First-principles data

ordered AlTa0.5Nb0.5O4 (Cm) (+3.6% equibiaxial strain in (001)) was studied in r2SCAN+D3(BJ)-ATM, where its conduction-band effective mass equals 1.80 mₑ.
GeCdSeTe (P-6m2) (using the GeZnSeTe cell parameters) was studied in r2SCAN+rVV10, where its density of electronic states g(E) within roughly 0.2 eV on either side of the Fermi level equals 0.513 states/eV per atom.
TiIrSi2 (P2_1/m) was studied in DFT (PBE), where its density of electronic states g(E) within roughly 0.2 eV on either side of the Fermi level equals 0.528 states/eV per atom.
Within DFT-LDA, Hf2AuAl3 (R-3m) (-1.2% equibiaxial strain in (11-20)) is found to have a perpendicular strain ε_⊥ along the (11-20) normal of 0.773 %.
Within revTPSS, ordered Mg0.5Zn0.5S (P4/mmm) is found to have a theoretical E_gap of 0.0 eV.
Pt5S7Se3 (P3m1) (P3m1 order with 30% unlike pairs) was studied in r2SCAN+rVV10 (remark: doubtful: it includes the strain energy of another functional's geometry), where its total energy with respect to the P3m1 configuration with 20% unlike-atom pairs equals -0.169 meV atom⁻¹.
HfTa3C4 (Pm-3m) (+3% equibiaxial strain in (111)) was studied in DFT (PBE), where its min. optical phonon freq. at Γ (imag. as negative) equals 123.3 cm-1.
MnPdPtNi (Pmmm) was studied in DFT (PBEsol), where its magnetic moment equals 1.2 μ_B/atom.
Within MACE-MPA-0 (machine-learned potential), CoNiCu2 (P4mm) is found to have a formation energy of 0.0 eV atom⁻¹.
Measurements on CsPbI3 (Pnma) find a formation enthalpy of -538.9 kJ/mol (solution calorimetry in DMSO). Within SevenNet-0+D3(BJ) (machine-learned potential), α-CsPbI3 (Pm-3m) is found to have a formation energy of -1.3 eV atom⁻¹.
Co3NiSi4 (R3) (-2% equibiaxial strain in (0001)) was studied in DFT (PBEsol) (remark: doubtful), where its energy relative to the unstrained structure equals 12.20 meV atom⁻¹.
Within r2SCAN meta-GGA, TiTa2NbC4 (Cmmm) (+2.25% shear, axes [100] and [001]) is found to have an average nearest-neighbor distance of 2.190 angstrom, a shortest Ta–neighbor distance in the first coordination shell of 2.196 angstrom and a d_max from Ta to its first coordination shell of 2.246 angstrom.
As measured, MgCu2 (Fd-3m) has a volume of 14.42 Å³/atom (diffraction). MgCu2 (P6/mmm) was studied in PBE+D3(BJ), where its average volume per atom equals 14 Å³ per atom.
NiB (Cmcm) (-1.5% uniaxial strain along [001]) was studied in PET-MAD-S 1.6 (machine-learned potential) (remark: without LO-TO splitting), where its highest-frequency Γ mode without LO–TO splitting equals 754 cm-1.
Within r2SCAN+D3(BJ), ZrSn2S6 (C2/m) (-0.75% equibiaxial strain in (001)) is found to have a theoretical E_g^dir of 1.486 eV.
Pt4Pd2Si3 (Amm2) (+2.25% shear, axes [010] and [100]) was studied in DFT (PBE), where its density of electronic states g(E) within roughly 0.2 eV on either side of the Fermi level equals 0.232 states/eV per atom, its energy relative to the unstrained structure equals 1.905 meV atom⁻¹ and its shear component of the stress tensor equals 1.851 GPa.
Zn2Cd3Sn3O8 (P4mm) was studied in DFT-LDA, where its average volume per atom equals 15 Å³ per atom.
Within DFT (PBEsol), a sheet of Bi (remark: without LO-TO splitting) is found to have a highest-frequency Γ mode without LO–TO splitting of 146 cm-1.
Within SevenNet-l3i5 (machine-learned potential), TiAl3N4 (P-43m) is found to have an average volume per atom of 11 Å³ per atom.
Within HSE06@PBE, an ultrathin sheet of CdTeMoO6 (+1.5% equibiaxial in-plane strain) is found to have an ionization potential of 8.7 eV.
Experiment gives PbZrO3 (Pbam) a volume of 14.25 Å³/atom (300 K, diffraction). Within DFT (PBEsol), cubic PbZrO3 (Pm-3m) is found to have an average volume per atom of 14 Å³ per atom.
Measurements on Fe3Pt (Pm-3m) at ambient pressure find a volume of 14.49 Å³/atom (diffraction). L12-ordered Fe3Pt (at p = 12 GPa) was studied in MEAM (force field), where its average volume per atom equals 12 Å³ per atom.
Mg3P2 (P-3m1) was studied in PW91, where its conduction-band effective mass equals 0.34 mₑ.
PdNiSi4 (R-3m) was studied in DFT (PBEsol), where its formation energy equals -0.3 eV atom⁻¹.
As measured, unstrained SiO2 (P41212) has a volume of 14.27 Å³/atom (296 K, diffraction). α-cristobalite SiO2 (P41212) (+1% biaxial strain in the (100) plane) was studied in PW91, where its average volume per atom equals 14 Å³ per atom.
SrNbO2Te (P4/mmm) was studied in MACE-MPA-0 (machine-learned potential), where its average volume per atom equals 20 Å³ per atom.
CsRbSCl6 (P4_2/mmc) was studied in PET-MAD-S 1.6 (machine-learned potential), where its transverse wave speed c_T in a polycrystalline solid equals 1.638 km s⁻¹ and its Debye temperature from elastic constants equals 176.3 K.
Within r2SCAN meta-GGA, Ba3TaTi2O9 (P4/mmm) (at p = 9 GPa) is found to have an average volume per atom of 13 Å³ per atom.
Within HSE06 hybrid DFT, HfSi2GeO8 (Pm) is found to have a theoretical E_g^dir of 5.798 eV.
Within HSE06@PBE, In2AsAlN4 (Pm) is found to have a theoretical E_gap of 1.0 eV.
Within r2SCAN+rVV10, WReSe4 (P-6m2) is found to have a magnetic moment of 0.2 μ_B/atom.
Within r2SCAN+D3(BJ), SnZnO2 (P4mm) (at 1 GPa) is found to have a volumetric strain of -2.775 %.